Calculated properties

* Cs18O5Te3 [P21/m]: DFT-r2SCAN formation energy per atom -1.09 eV/atom
* Al2TbSi2 [P-3m1]: DFT-r2SCAN bulk modulus B 84 GPa
* BiMn3IO24Se7 [P1]: DFT-HSE06 calculated bandgap energy 1.91 eV
* TiO2(B) [C2/m]: DFT-r2SCAN magnetic moment per atom 0.00 μB per atom
* Hg2OCl2 [P-1], (001) slab: r2SCAN+rVV10 semilocal ionisation potential IP = E_vac − EV 7.61 eV, electron affinity χ from a semilocal functional 5.83 eV
* TiCu2O3 [Pccm]: r2SCAN+U magnetic moment per atom 0.00 μB per atom
* Hf6Rb2N9 [R-3], (0001) slab: DFT-r2SCAN surface energy 0.38 J/m^2
* copper germanium telluride [Imm2]: DFT-r2SCAN calculated bandgap energy 0.00 eV
* W2Sc3Si4 [P41212]: DFT-r2SCAN formation energy per atom -0.67 eV/atom
* LaCo2Ga5 [P4/mmm]: DFT-r2SCAN V/N 17.2 Å³ per atom
* HfNb2AlC2 [P63/mmc]: DFT-r2SCAN V/N 13.9 Å³ per atom
* ordered CuAlTe0.5S1.5 [C2]: DFT-r2SCAN V/N 20.3 Å³ per atom
* LaBiAl2O6 [Cmc21]: DFT-HSE06 calculated smallest direct gap 5.24 eV
* Bi7LaS12 [P21/m], face: (2 0 -1): r2SCAN+rVV10, with faces that a learned potential relaxed and DFT didn't E_f (5 nm NP, from slabs relaxed by MLIP, not DFT) -0.612 eV/atom
* zinc-blende beryllium selenide: DFT-HSE06 calculated smallest direct gap 5.43 eV, bandgap calculated with spin–orbit coupling (SOC) 3.32 eV, ρ_calc 4.28 g/cc, decomposition energy (negative if stable) -939 meV atom⁻¹ [experiment: smallest direct gap 5.5 eV (zincblende, direct gap at zone centre), band gap 4.3 eV (adamantine, 300 K), density 4.315 g/cm³ (sphalerite)]
* hafnium diarsenide [Pnma], pH: 7: a Pourbaix diagram (r2SCAN, with tabulated energies of ions and oxides) ΔG_pbx (pH 7, 0 V) 1.41 eV/atom, mole fraction of constituent elements other than O and H leached or evolved as gas at 0 V, pH 7 0.00 %, volume ratio of oxygen-containing solid products to the parent phase at pH 7 and 0 V 0.6